We ran GGA-PBEsol on K3O4Br (space group I4/mmm) and found that its cell volume per atom is 22.0 Å^3/atom.

We ran SevenNet-0 (machine-learned potential) on Na<sub>2</sub>PRb (space group R-3m) (remark: doubtful: it relaxed to a cell whose proportions differ from the given one's by over 8%) and found that its cell volume per atom is 31.7 Å^3/atom.

We ran r²SCAN+SOC on KAlSeTe (space group I212121) (+2.4% uniaxial strain along [010]) and found that its energy difference ΔE with respect to the unstrained lattice is 2.274 meV per atom and its longitudinal stress in uniaxial tension (+) or compression (−) is 0.930 GPa.

When Al<sub>2</sub>BiIn<sub>3</sub>P<sub>4</sub> (space group R3m) is calculated with r²SCAN, the cell volume per atom is 25.8 Å^3/atom.

We ran GGA-PBEsol on CaPd<sub>2</sub> (space group Imma) (remark: without LO-TO splitting) and found that its highest-frequency Γ mode without LO–TO splitting is 217 cm-1.

We ran PET-OMat-S (machine-learned potential) on CoO<sub>2</sub>Pd delafossite and found that its lowest Γ-point phonon frequency excluding acoustic modes (imaginary reported as negative) is 157.0 cm-1.

We ran HSE on ILiO<sub>3</sub> (space group P6<sub>3</sub>) (at 5 GPa) and found that its calculated band gap is 4.71 eV. Experiment gives ILiO3 (P63) at ambient pressure a band gap of 4.43 eV (experimental indirect gap at room temperature).

We ran r²SCAN+D3(BJ) on CsFH<sub>2</sub>KNa (space group I4mm) and found that its cell volume per atom is 22.0 Å^3/atom.

When ordered In<sub>0.5</sub>Al<sub>0.5</sub> (space group P2<sub>1</sub>/m) (on the lattice of InSn) is calculated with GGA-PBEsol, the DOS within ~0.2 eV of E<sub>F</sub> is 0.476 states/eV per atom, the mean Fermi velocity ⟨v<sub>F</sub>⟩ is 10.45 10⁵ m/s, the Drude plasma energy ħω_p averaged over directions is 9.323 eV and the mean ρ<sub>0</sub> × λ over crystal directions is 7.580 10⁻¹⁶ Ω m².

When Hf2Sn2Se5S3 (space group Cm) is calculated with HSE06+D3(BJ), the E<sub>f</sub> is -1.09 eV per atom.

We ran r²SCAN0 on LaOPZn (space group P4/nmm) and found that its calculated band gap is 2.37 eV. Experimentally, it has a band gap of 1.5 eV (approximate).

We ran TPSSh on AlBGa<sub>2</sub>P<sub>4</sub> (space group P3m1) and found that its calculated band gap is 1.36 eV.